Simulation summary

Calculations on TaTiB<sub>2</sub> (space group I4<sub>1</sub>md) with r²SCAN yield a ΔE<sub>f</sub> of -0.9 eV/atom.
Calculations on AlIn<sub>2</sub>Sb<sub>3</sub> (space group I-4m2) with HSEsol (remark: without LO-TO splitting) yield a highest phonon wavenumber at q = 0 (without LO–TO splitting) of 318 1/cm.
With r2SCAN, Reuss's bound at 300 K, we obtain for β-Sr2SiO4 (space group P21/c) a r2SCAN-calculated K<sub>Reuss</sub> at 300 K of 86.0 GPa.
With r²SCAN, we obtain for LiAlSi2As4 (space group I-4) a V/N of 22 Å³ per atom.
With strained cells' stresses (r2SCAN+rVV10), we obtain for AcAs (space group Fm-3m) (temperature: 600, bands: hse06, carriers: electrons, doping: 19) a P-wave modulus M as provided to AMSET of 122 GPa.
Calculations on WO3 (space group P6) (temperature: 300) with r2SCAN+U yield a lattice thermal conductivity along the c axis at 300 K (BTE, r2SCAN+U) of 7.99 W/(m K).
With Boltzmann equation in r2SCAN, we obtain for GaPON<sub>2</sub> (space group Cc) (temperature: 300) an orientation-averaged phonon thermal conductivity at 300 K from r²SCAN Boltzmann transport calculations of 24.88 W/(m K), a minimum over directions of the r2SCAN lattice thermal conductivity (LTC) at 300 K of 19.3 W/(m K), a r2SCAN Boltzmann-transport lattice thermal conductivity anisotropy (highest/lowest direction) at 300 K of 1.57, a mean fractional phonon linewidth at T = 300 K from r²SCAN Boltzmann transport calculations of 0.87 % and a wave-like tunneling fraction of the lattice thermal conductivity at 300 K from the Boltzmann transport equation with r2SCAN of 0.40 %.
With r²SCAN, we obtain for SnGa<sub>2</sub>MgP<sub>4</sub> (space group I-4) a bulk elastic modulus of 74 GPa.
With r²SCAN, we obtain for ZnSb<sub>2</sub> (space group P2<sub>1</sub>/c) (temperature: 300) a max. principal κ<sub>L</sub> (300 K, BTE, r2SCAN) of 8.73 W/(m K), a directionally averaged lattice thermal conductivity κ<sub>l</sub> at 300 K for a monoisotopic composition (Peierls–Boltzmann equation, r2SCAN) of 6.89 W/(m K), a four-phonon contribution to the total scattering rate of heat-carrying phonons at 300 K (BTE, r2SCAN) of 11.3 %, a cutoff MFP giving half of the total lattice thermal conductivity at 300 K by the BTE with the r2SCAN meta-GGA of 149.6 nm, a κ<sub>L</sub> along a at 300 K (BTE, r2SCAN) of 5.90 W/(m K) and a κ<sub>ph</sub>(300 K) parallel to b from the Peierls–Boltzmann equation at the r²SCAN level of 5.97 W/(m K).
Experimentally, MgO (Fm-3m) has a volume of 9.34 Å³/atom (296 K, diffraction). Calculations on MgO (space group Fm-3m) with r²SCAN yield a V/N of 9 Å³ per atom.
Calculations on Ni7GeO12 (space group R3) (start: r²SCAN) with DFT (r2SCAN) yield a r2SCAN mean-field band gap underlying one-shot GW of 0.80 eV.
With r²SCAN, we obtain for the (110) surface of Al<sub>4</sub>Ag<sub>8</sub>La (space group I4/mmm) a surface energy per unit area of 1.1 J/m2.
With r2SCAN's bands fitted to HSE06's (with spin-orbit coupling), we obtain for wurtzite AlSb (temperature: 900, bands: hse06, carriers: electrons, doping: 19) a band gap used in the calculation (HSE06 with spin-orbit coupling) of 1.39 eV.
When V2O5 (Pmmn) is measured, the bulk modulus is 50 GPa. With r2SCAN+U+rVV10, we obtain for V<sub>2</sub>O<sub>5</sub> (space group Cmm2) a bulk elastic modulus of 93 GPa.
Calculations on BiB2S4 (space group P4/nnc) with r²SCAN yield a bulk elastic modulus of 40 GPa.
Calculations on Sc<sub>4</sub>Sr<sub>3</sub>O<sub>8</sub> (space group R-3m) with r²SCAN yield a V/N of 14 Å³ per atom.
With r²SCAN, we obtain for B<sub>2</sub>O<sub>3</sub>-I a highest Γ-point phonon frequency without LO–TO splitting of 1481 1/cm, a Raman scattering efficiency of the strongest peak above 50 cm⁻¹ of 18.1 10⁻⁹ per cm and steradian, an area of the dominant Raman line normalised to that of the whole spectrum of 19 % and a total Raman scattering efficiency above 50 cm⁻¹ (excluding LO modes) of 95.9 10⁻⁹ per cm and steradian.
With r²SCAN, we obtain for the (210) surface of double perovskite RuErBa<sub>2</sub>O<sub>6</sub> a surface energy per unit area of 1.4 J/m2.
In the lab, CdAs2 (I4122) shows a density of 5.86 g/cm³ (293 K). With r2SCAN+rVV10, we obtain for CdAs2 (space group I4122) a mass density of 5.83 g cm⁻³, a ΔE vs. competing phases of -25 meV atom⁻¹ and an atomisation energy per atom of 2.62 eV/atom.
With r²SCAN, we obtain for Mg<sub>2</sub>LaLi (space group F-43m) a rigidity modulus of 21 GPa and a Young's modulus of 53 GPa.
With Boltzmann transport at a constant relaxation time (r2SCAN's bands fitted to HSE06's, with spin-orbit coupling), we obtain for PdFeCa<sub>2</sub>H<sub>6</sub> (space group Fm-3m) (temperature: 600, bands: hse06, doping: 21) a CRTA Seebeck coefficient α at an n-type doping level of 10²¹ cm⁻³ and 600 K of -121 μV K⁻¹, a conductivity mass for n-type doping of 10²¹ cm⁻³ at 600 K of 1.11 m0, a N<sub>v</sub>*K* at 600 K for an electron density of 10²¹ cm⁻³ of 2.9, an n-type PF_max (600 K, τ = 10 fs) of 37.8 μW/(cm K²), a maximum n-type power factor along the best axis at 600 K (τ = 10 fs) of 37.8 μW/(cm K²) and an n-type PF_best/PF_worst at 600 K and the optimal doping for the best axis of 1.0.
Calculations on LiAg2Zn (space group Fm-3m) (spin-orbit: if heavy) with r²SCAN yield an electrical resistivity due to phonon scattering at 300 K in the direction of highest conductivity (r²SCAN plus any spin-orbit coupling correction) of 5.59 μΩ cm, a ratio of worst-direction to best-direction resistivity in r2SCAN, after any SOC correction of 1.00, a r2SCAN Ziman electron-phonon resistivity at 77 K, SOC-corrected where applicable of 1.09 μΩ cm, a phonon-limited TCR at 300 K (r2SCAN, including any SOC correction) of 0.355 % per K, a τ<sub>Drude</sub>(300 K) of 11.3 fs and a ħω_p (r²SCAN) of 8.81 eV.
Calculations on CaAl3(NO2)F12 (space group C2/m) with r2SCAN+rVV10 yield a bulk elastic modulus of 60 GPa.
With r2SCANh, we obtain for Zn3Zr2TiN6 (space group Pna21) a V/N of 13 Å³ per atom.
Calculations on calcite-type AlBO<sub>3</sub> with HISS yield a band gap calculated with HISS of 9.08 eV and a calculated HISS minimum direct gap minus fundamental gap of 0.11 eV.
Calculations on IrLi<sub>2</sub>Si<sub>3</sub> (space group P6<sub>3</sub>/mmc) with r²SCAN yield a bulk elastic modulus of 123 GPa.
With r²SCAN, we obtain for Nb<sub>2</sub>LaB<sub>6</sub> (space group Immm) a mass density of 6.30 g cm⁻³, a ΔE vs. competing phases of 127 meV atom⁻¹, an atomisation energy per atom of 6.57 eV/atom and a total DOS at the Fermi energy of 0.33 per eV per atom.
Calculations on WTa<sub>2</sub>EuS<sub>6</sub> (space group P-6) (temperature: 300) with Boltzmann equation in r2SCAN yield a mode-averaged phonon linewidth normalized by frequency at 300 K with the r2SCAN meta-GGA of 0.3 % and a wave-like tunneling fraction of the lattice thermal conductivity at 300 K from the Boltzmann transport equation with r2SCAN of 0.53 %.
Calculations on Bi17As2 (space group C2/m) with r2SCAN+rVV10 yield a ΔE<sub>f</sub> of 0.0 eV/atom.
Calculations on Cs<sub>3</sub>SbTe<sub>4</sub> (space group Pnma) (temperature: 300) with r2SCAN+rVV10 yield a max. principal κ<sub>L</sub> (300 K, BTE, r2SCAN) of 0.28 W/(m K), a directionally averaged lattice thermal conductivity κ<sub>l</sub> at 300 K for a monoisotopic composition (Peierls–Boltzmann equation, r2SCAN) of 0.24 W/(m K), a four-phonon contribution to the total scattering rate of heat-carrying phonons at 300 K (BTE, r2SCAN) of 21.1 %, a cutoff MFP giving half of the total lattice thermal conductivity at 300 K by the BTE with the r2SCAN meta-GGA of 7.3 nm, a κ<sub>L</sub> along a at 300 K (BTE, r2SCAN) of 0.23 W/(m K) and a κ<sub>ph</sub>(300 K) parallel to b from the Peierls–Boltzmann equation at the r²SCAN level of 0.28 W/(m K).
Calculations on AlInAuCuTe<sub>4</sub> (space group I-4) with r²SCAN yield a mass density of 6.29 g cm⁻³ and an atomisation energy per atom of 3.15 eV/atom.
Calculations on Ti<sub>2</sub>PoO<sub>6</sub> (space group P-1) with r2SCANh yield a clamped-ion dielectric permittivity ε(∞) of 5.70, a min ω<sub>opt</sub>(Γ) of 78 1/cm and a frequency of the highest optical mode at the Γ point (LO–TO splitting included) of 842 1/cm.